Crystal; Space group; Case; lab value; Method; Remark; Result
V8Ga2C3N3; P-3m1; Ta substitutional on vanadium (next to 3 N), 12.5% Ta; -; LDA; -; density of states within about 0.4 eV of the Fermi level 0.540 states/eV per atom
Gd2CuO4; I4/mmm; -; -; PBEsol+SOC; -; "density of states within about 0.4 eV of the Fermi level 0.184 states/eV per atom; largest spin moment on one atom 6.730 μB; largest orbital moment on one atom, in size 0.018 μB"
GeC2Sn3Si2; P1; -; -; PET-MAD-S 1.6 (machine-learned potential); -; energy of mixing from Ge3Sn3Si2 and C3Sn3Si2 in the Cm structure 30.22 meV/atom
GaBNP; -; In substitutional on Ga in a sheet, 1 in 8; -; r²SCAN; -; "lattice constant a 3.257 Å; lattice constant b 5.677 Å; height between the outermost atoms 3.369 Å; mean distance from the doped site to its 2 nearest neighbours 2.067 Å; change in area per atom 1.372 %"
CrRh2; I41/amd; (001) surface, 22.6 Å film; -; vdW-DF; doubtful: it includes the strain energy of another functional's geometry; surface energy 2.29 J/m2
Hf2S; P63/mmc; (10-11) surface, 5.6 Å film; -; r²SCAN; -; density of states within about 0.2 eV of the Fermi level 0.914 states/eV per atom
Sc5Ni2Sn; Fmmm; neutral Sc vacancy (3-fold site), 32-atom cell; -; HSE06; -; density of states within about 0.4 eV of the Fermi level 0.753 states/eV per atom
Nb3Te4; P63/m; vanadium substitutional on Nb, 1 in 12; -; r²SCAN+D3(BJ); doubtful: it includes the strain energy of another functional's geometry; substitution energy 0.61 eV
InGa2Al5P8; Pm; B substitutional on Al (site 3 of 5), 1 in 10; -; r²SCAN; -; substitution energy 1.98 eV
AuAg14Bi; Amm2; neutral Bi-on-Ag antisite (site 5 of 7), 32-atom cell, from the pure elements; -; r²SCAN; -; formation energy 0.43 eV
Sc5Pd4Zn; P4/mmm; (110) surface, 4.6 Å film; -; optPBE-vdW; doubtful: it includes the strain energy of another functional's geometry; surface energy 1.28 J/m2
BiSeBr; P63mc; 2D slab, 4 layers; BiSeBr (Pnma): smallest direct gap = 1.54 eV (film, room-temperature photoluminescence peak); HSE12; -; calculated smallest direct gap 1.558 eV